Computed values

1. Ta2Ru2CN3 in Pmm2: MACE-MPA-0 (machine-learned potential) volume 10 Å³/atom
2. Ti4NiCu3 in P4mm: SevenNet-0 (machine-learned potential) volume 14 Å³/atom
3. Cs3In2I5 in C2/m: PBEsol volume 48 Å³/atom
4. Nb2PtSi2 in Immm: SCAN volume 15 Å³/atom
5. Bi8Pd3Rh in C2/m: PET-MAD-S 1.6 (machine-learned potential) volume 26 Å³/atom
6. InGaAl2P3As in Cm: GFN1-xTB (tight binding) volume 23 Å³/atom
7. HfGeO4 in I41/amd: SevenNet-l3i5 (machine-learned potential) volume 12 Å³/atom; vs experiment: HfGeO4 (I41/a): volume = 10.34 Å³/atom (diffraction)
8. PbSiGe6 in I-4, under biaxial strain of +2% in the (001) plane: optB86b-vdW volume 26 Å³/atom
9. LiPbIrH6 in F-43m: r2SCAN volume 11 Å³/atom
10. Zr2WC2 in R3m: PBEsol volume 14 Å³/atom
11. B20 PtAl: r2SCAN+rVV10 volume 14 Å³/atom
12. ZnCd3S2Te2 in Cm: PBEsol volume 27 Å³/atom
13. CaLaNi2Si4 in Amm2, external pressure of 4 GPa: PBEsol volume 16 Å³/atom
14. SrAgI3Br3 in P1: PET-OMAD-S (machine-learned potential) volume 40 Å³/atom
15. CsRbK2I4 in P2/m, external pressure of 4 GPa: r2SCAN volume 40 Å³/atom
16. InAlNSb in R3m: PET-OMat-S (machine-learned potential) (remark: doubtful: it relaxed to a cell whose proportions differ from the given one's by over 8%) volume 20 Å³/atom